DFT results

WAl3 (space group Pm-3m, no. 221), on the lattice of TiAl3; HISS+SOC; minimum optical phonon frequency ω_min at the Γ point (imaginary modes negative): 179.5 cm-1
V2Pd (space group Fd-3m, no. 227); HSE12+SOC; near-Fermi-level density of states (DOS, window half-width ≈ 0.2 eV): 0.589 states/eV per atom
MgZn3SSe3 (space group P3m1); r²SCAN; lattice parameter along the a axis: 3.996 Å; cell length c: 13.17 Å; D_calc: 4.460 g cm⁻³; mean nearest-neighbour distance: 2.424 Å
Li2TaNbO6 (space group Amm2), -0.5% biaxial strain in the (001) plane; r²SCAN; volume: 13.9 Å³ per atom
manganese dioxide (MnO2) (space group Pnnm, no. 58); OFR2; near-Fermi-level density of states (DOS, window half-width ≈ 0.2 eV): 0.081 states/eV per atom; highest spin magnetic moment among all atomic sites: 2.523 μ_B; vs measured: MnO2 (P42/mnm): ordered moment = 2.34 μB (for Mn)
HfZr2S6 (space group R-3); optB88-vdW; volume: 22.7 Å³ per atom
CrPd2Ni3P3 (space group Amm2); GGA-PBEsol; volume: 11.8 Å³ per atom
NaIrF6 (space group R-3, no. 148), -1.5% uniaxial strain along [1-100]; HSE06; highest spin magnetic moment among all atomic sites: 1.400 μ_B
InAl3As2Sb2 (space group R3m, no. 160), at 3 GPa; r²SCAN; minimum optical phonon frequency ω_min at the Γ point (imaginary modes negative): 40.53 cm-1
Li4CaSb2 (space group R-3m, no. 166); r²SCAN+rVV10; harmonic mean of the directional hole effective masses: 0.294 mₑ
Sn2CAs4 (space group Aea2, no. 41); GGA-PBEsol; θD from elastic constants: 139.3 K
La4Pd2Zn2BC (space group I4/mmm, no. 139); HSE06; volume: 23.4 Å³ per atom
Y2CuGa (space group Fm-3m, no. 225); MS-PBEl; near-Fermi-level density of states (DOS, window half-width ≈ 0.2 eV): 0.668 states/eV per atom; ⟨vF⟩: 3.048 10⁵ m/s
Ta2WIr (space group Fm-3m); HSE06; isotropic shear modulus μ (Hill approximation): 133.6 GPa; VRH-averaged elastic modulus E: 346.3 GPa; single-crystal elastic constant C11: 458.6 GPa; single-crystal elastic constant C12: 195.0 GPa; single-crystal elastic constant C44: 134.8 GPa; Hill-averaged Poisson ratio: 0.296
Ta4W2Mo3 (space group P-3m1, no. 164); GGA-PBEsol; volume: 16.3 Å³ per atom
HfZr2 (space group P6/mmm, no. 191), -1.5% biaxial strain in the (0001) plane; r²SCAN; lattice parameter along the a axis: 4.933 Å; cell length c: 3.146 Å; D_calc: 9.039 g cm⁻³; mean nearest-neighbour distance: 2.947 Å; shortest Zr–neighbor distance in the first coordination shell: 2.848 Å; largest Zr–ligand distance in the first coordination shell: 3.254 Å
BaYNi2Si2 (space group P4mm); r²SCAN (remark: doubtful: it relaxed to a cell whose proportions differ from the given one's by over 8%); minimum optical phonon frequency ω_min at the Γ point (imaginary modes negative): 84.70 cm-1
YNi2Si2 (space group I4/mmm, no. 139), -2% biaxial strain in the (110) plane; LDA; near-Fermi-level density of states (DOS, window half-width ≈ 0.2 eV): 0.584 states/eV per atom; strain energy per atom: 9.511 meV per atom; average in-plane normal stress (+ tensile, − compressive): -5.330 GPa
LaAgSi (space group I4_1md, no. 109), -2.4% biaxial strain in the (001) plane; PET-MAD-S 1.6 (machine-learned potential); volume: 22.9 Å³ per atom
KNa2P (space group Fm-3m, no. 225); SevenNet-l3i5+D3(BJ) (machine-learned potential); minimum optical phonon frequency ω_min at the Γ point (imaginary modes negative): 127.9 cm-1
AuInSe2 (space group R-3m, no. 166); r²SCAN; formation energy per atom: -0.42 eV per atom
Nb2MoRu (space group P4/mmm, no. 123); r²SCAN; lattice parameter along the a axis: 4.511 Å; cell length c: 3.186 Å; D_calc: 9.806 g cm⁻³; mean nearest-neighbour distance: 2.761 Å
zinc telluride (ZnTe), +1.2% uniaxial strain along [110]; CHGNet 0.3.0+D3(BJ) (machine-learned potential); strain energy per atom: 0.204 meV per atom; axial stress under uniaxial loading (tensile positive): 0.254 GPa
Ti2VSi2 (space group P4/mbm), -1% uniaxial strain along [110]; r²SCAN; minimum optical phonon frequency ω_min at the Γ point (imaginary modes negative): 148.9 cm-1